- WS2 [P-6m2]: rev-vdW-DF2 volume 18.5 A^3/atom [experiment: WS2 (R3m): volume 17.74 Å³/atom (diffraction)]
- Zr8Rh [I4/mmm]: MACE-MPA-0 (machine-learned potential) volume 21.9 A^3/atom
- CaV2O6 [C2/m], -1.2% biaxial strain in the (001) plane: SevenNet-0 (machine-learned potential) (remark: doubtful: it relaxed to a cell whose proportions differ from the given one's by over 8%) volume 15.9 A^3/atom
- Hf5ZrC2P2 [Amm2], +1.5% biaxial strain in the (100) plane: hybrid DFT (HSE06) volume 16.3 A^3/atom